Computed values

With the study of a defect in HSE06 (with r2SCAN+rVV10's lattice and size correction), we obtain for interstitial H in HgSi2O4 (R-3m) a HSE06 donor ionization energy of 1.05 eV, a HSE06 acceptor ionisation energy of the defect, measured from the top of the valence band of 0.51 eV and a min(E_T − E_V, E_C − E_T) for the deepest defect level in HSE06 of 0.51 eV. Calculations on BaMn₆Fe₂Ga₂As₂ (I4/mmm, tetragonal) with r²SCAN yield a magnetization M of 0.00 Bohr magnetons per atom. With r²SCAN, we obtain for WClF3 (Immm) a density of 5.25 g/cm3, a formation energy with respect to competing phases of 148 meV/atom and a cohesive energy of 4.51 eV per atom. With r2SCAN+rVV10, we obtain for Y₂PtTe₂ (P3̄m1, trigonal) a B_0 of 26 GPa. Calculations on Y₆Ti₂₁C₂₆ (Fm3̄m, cubic) with r²SCAN yield a V/N of 11.5 A^3/atom. With r2SCAN+rVV10, we obtain for B₃Se₂S (P3̄m1, trigonal) a magnetization M of 0.00 Bohr magnetons per atom. With r2SCAN+rVV10, we obtain for Y5GaTe5 (C2/m) a calculated bandgap energy of 0.00 eV. With r²SCAN, we obtain for TlInWO₆ (P321, trigonal) an electron self-trapping energy of 0.21 eV and a depth of the electron polaron state below the conduction band minimum of 0.99 eV. Calculations on the (112) surface of TlAsO₄ (Cmcm, orthorhombic) (another termination) with r2SCAN+rVV10 yield a surface energy per unit area of 0.78 J/m². With r²SCAN, we obtain for Cs₂PtTe₂S (P1̄, triclinic) a density of 5.49 g/cm3, a formation energy with respect to competing phases of 15 meV/atom and a cohesive energy of 3.35 eV per atom. Calculations on GdAg₁₅Hg₈CdGe₇Te₁₆Se₁₆ (P1, triclinic) with r2SCAN+rVV10 yield a B_0 of 35 GPa. With r²SCAN, we obtain for GeSi (R3̄m, rhombohedral) an ε_elec from r2SCAN of 13.49. Calculations on La₂ZnO₄ (P4₂/ncm, tetragonal) (element: O, temperature: 1200, vacancies: 2) with PET-MAD corrected by r2SCAN+U, by classical dynamics yield a log10 O self-diffusivity (or upper limit) in MD simulations with a DFT-corrected force field at T = 1200 K and 2% O-site vacancy concentration of -6.26 cm²/s, a log₁₀ σ_O (ionic, 1200 K, 2% of O sites vacant, value or upper limit) of -0.66 log₁₀ of S/cm and an activation energy for O diffusion with 2% O vacancies from MD with a DFT-corrected potential of 1.06 eV. With r²SCAN, we obtain for Lu₂Hf₃Ta₂O₁₄ (C2/m, monoclinic) a formation energy per atom of -3.46 eV per atom. With r²SCAN, we obtain for the (211) surface of RhAlGe (F4̄3m, cubic) a surface energy per unit area of 1.31 J/m². With the study of a defect in DD-RSH-CAM (with r2SCAN+rVV10's lattice and size correction), we obtain for a missing Se atom in BiAlSe₃ (Ama2, orthorhombic) a DD-RSH-CAM acceptor ionisation energy of the defect, measured from the valence band edge of 1.57 eV, a ΔE between deepest V_anion level and nearest band edge (DD-RSH-CAM) of 1.19 eV and a DD-RSH-CAM donor transition level below the conduction band minimum of 1.19 eV. Calculations on Sr₂BeSi (R3m, rhombohedral) with r²SCAN yield a shear modulus μ of 19 GPa and a Young's modulus (Y) of 47 GPa. When NaBiO3 (R-3) is measured, the volume is 14.31 Å³/atom (diffraction). Calculations on NaBiO₃ (C2/m, monoclinic) (spin polarization neglected) with r2SCAN+rVV10 yield a V/N of 14.7 A^3/atom. Calculations on Y6ZrN6F2 (R-3m) with r²SCAN yield a calculated bandgap energy of 0.00 eV. Calculations on Na₂Mg₅Al₁₈O₃₂F₂ (R3m, rhombohedral) with r²SCAN yield a formation energy per atom of -3.22 eV per atom. Calculations on BeSiAs2 (Pna21) with r2SCANh yield a formation energy per atom of -0.30 eV per atom. With G₀W₀@r2SCAN, we obtain for V₂W₂O₁₁ (R3̄m, rhombohedral) a calculated E_g^G₀W₀ of 2.73 eV. With r²SCAN, we obtain for HgGeF6 (R-3) a density of 6.00 g/cm3, a formation energy with respect to competing phases of -90 meV/atom and a cohesive energy of 3.48 eV per atom. With HSE06, we obtain for WReON3H2 (Pm) a calculated bandgap energy of 1.32 eV.